At the BEEF-vdW, with its ensemble's spread level, TeCl4 (C2/c) shows a ΔHf of -0.8 eV atom⁻¹. Experiment gives it a formation enthalpy of -77.4 kcal/mol (298 K).
At the PBEsol level, titanite (CaTiSiO5) (C2/c, #15) shows a ΔHf of -3.1 eV atom⁻¹. Experimentally, CaTiSiO5 (P21/c) has a formation enthalpy of -2603.3 kJ/mol (298 K).
At the PBEsol level, orthorhombic PrScO3 (Pnma, #62) shows a ΔHf of -3.5 eV atom⁻¹.
At the r2SCAN+D3 level, tetragonal ScCu2 (I4/mmm, #139) shows a ΔHf of -0.2 eV atom⁻¹.
At the r2SCAN level, K3CdB5O10 (P21/c) shows a ΔHf of -2.4 eV atom⁻¹.
At the BEEF-vdW, with its ensemble's spread level, tetragonal Li2B4O7 (I4_1cd, #110) shows a ΔHf of -2.4 eV atom⁻¹. In the lab, Li2B4O7 (I41cd) shows a formation enthalpy of -803.6 kcal/mol (polycrystal, 298 K, solution calorimetry).
According to r2SCAN+D3, cubic Ru3Sn7 (Im-3m, #229) has a ΔHf of -0.2 eV atom⁻¹.
According to r2SCAN+rVV10, B2 HfRh has a ΔHf of -0.9 eV atom⁻¹. In the lab, it shows a formation enthalpy of -191.6 kJ/mol, or -0.9929 eV/atom (experimental value quoted from Topor and Kleppa).
According to MS2, paratellurite (TeO2) has a ΔHf of -1.1 eV atom⁻¹. In experiments on TeO2 (P41212), the formation enthalpy is -322.7 kJ/mol (298.15 K).
According to PBE+D3, 9R-BaRuO3 (R-3m) has a ΔHf of -1.9 eV atom⁻¹.
At the LDA level, YMnO3 (P63cm) shows a ΔHf of -2.9 eV atom⁻¹.
According to HSEsol, rock-salt PbSe has a ΔHf of -0.6 eV atom⁻¹. Experimentally, it has a formation enthalpy of -102.9 kJ/mol (298 K).
According to r2SCAN, monoclinic Li2In2GeS6 (Cc, #9) has a ΔHf of -0.9 eV atom⁻¹.
At the B3LYP level, cubic Ce3Pd3Bi4 (I-43d, #220) shows a ΔHf of -1.0 eV atom⁻¹.
According to r2SCANh, monoclinic MnPS3 (C2/m, #12) has a ΔHf of -0.7 eV atom⁻¹.
According to HSE06+D3, monoclinic BaTi5O11 (P2_1/c, #14) has a ΔHf of -3.3 eV atom⁻¹.